MgZnO2 (R-3m), -3% axial strain in the [0001] direction | GW (G₀W₀@PBE) | calculated direct band gap: 5.014 eV; vs experiment: MgZnO2 (alloy, P63mc): band gap 4.5 eV (film)
Ga2TeSe (P3m1), -0.8% equibiaxial strain in (0001) | GW (G₀W₀@PBE) | calculated direct band gap: 1.147 eV; vs experiment: GaTe0.5Se0.5 (alloy, monoclinic, C2/m): band gap 1.8 eV (nanostructure, photoluminescence)
Zn2SSe (P-4m2) | HSE03 | calculated direct band gap: 2.622 eV
RuO4 (C2/c) | HSE06 | calculated direct band gap: 3.533 eV